crystal & symmetry & system & functional & result & experiment \\
\hline
CdI2-type manganese(IV) oxide & - & - & rVV10 & E$_{f}$ -1.80 eV/atom & MnO2 (P42/mnm): formation enthalpy = -520 kJ/mol (298 K, Kubaschewski thermochemical tables) \\
Zr$_{2}$WTaC$_{4}$ & No. 10 & on the lattice of TaWV2C4 & PBEsol & mean nearest-neighbor separation 2.111 Å; ⟨d$_{NN}$⟩ (Zr site, 6-fold coordination) 2.170 Å & - \\
Hf$_{2}$MgO$_{5}$ & No. 63 & - & MACE-MPA-0 (machine-learned potential) & θ$_{D}$ from the mean sound velocity 416.4 K & - \\
WZnS$_{4}$ & No. 13 & - & rVV10 & bulk modulus 38 GPa & - \\